First-principles data

Crystal & Symmetry & Case & Method & Volume per atom [Å³/atom] & experiment \\
\hline
orthorhombic Pb$_{3}$SeTe$_{2}$ & Cmmm, no. 65 & - & GGA-PBEsol & 28.5 & - \\
tetragonal Br$_{2}$I$_{4}$K$_{2}$Zr & I4/m, no. 87 & - & HSE & 41.6 & - \\
Sr3V2O8 & R-3m & +1.5% uniaxial strain along [1-100] & r²SCAN & 14.2 & unstrained Sr3V2O8 (R-3m): volume 14.10 Å³/atom (diffraction) \\
Y3PdNiCuSi3 & P-6 & - & HISS & 17.6 & - \\
BaLaBiZrO6 & R3 & - & BLYP & 18.1 & - \\
trigonal Hg$_{5}$S$_{2}$Te$_{4}$Zn & P3m1, no. 156 & +2% uniaxial strain along [1-100] & r²SCAN & 31.3 & - \\
monoclinic Bi$_{8}$Ga$_{3}$In$_{5}$ & C2/m, no. 12 & - & r2SCAN+SOC & 29.6 & - \\
tetragonal CdInPt & P4/nmm, no. 129 & - & GGA-PBEsol & 21.4 & - \\